Calculated properties

HSE12s+SOC run on Ta2WMn, (100)-oriented slab, about 9 Å thick ({110} on the underlying cubic axes), with Fe for the outermost Mn finished: calculated VBM–CBM gap = 0.00 eV
HISS run on HfTiPt2Se8 (C2, no. 5), freestanding sheet, 1 layer finished: calculated VBM–CBM gap = 1.62 eV
HISS run on LaAgCu, (110)-oriented slab, about 8 Å thick (on the ordered crystal's own axes), with Lu for the outermost La finished: calculated VBM–CBM gap = 0.00 eV
HSE06+D3(BJ) run on orthorhombic copper metagermanate, freestanding sheet, 1 layer (remark: not the ground state) finished: calculated VBM–CBM gap = 3.37 eV; vs experimental value: bulk CuGeO3 (orthorhombic chain germanate, Pmma): band gap = 3.5 eV (optical absorption)
r2SCAN+D3(BJ) run on Ga8Se3S5 (Cm, no. 8) finished: calculated VBM–CBM gap = 1.75 eV
HSE06 run on Au4Cu2Zn3, (001)-oriented slab, about 12 Å thick (on the ordered crystal's own axes), with Pd for the outermost Au finished: calculated VBM–CBM gap = 0.00 eV
optPBE-vdW run on Hf3Pt2NiAl3 (P-62m), (10-10) surface, 18.3 Å film finished: calculated VBM–CBM gap = 0.00 eV
HISS run on BaAgCuSb2(100) (P4/nmm, no. 129), 9.4 Å film finished: calculated VBM–CBM gap = 0.00 eV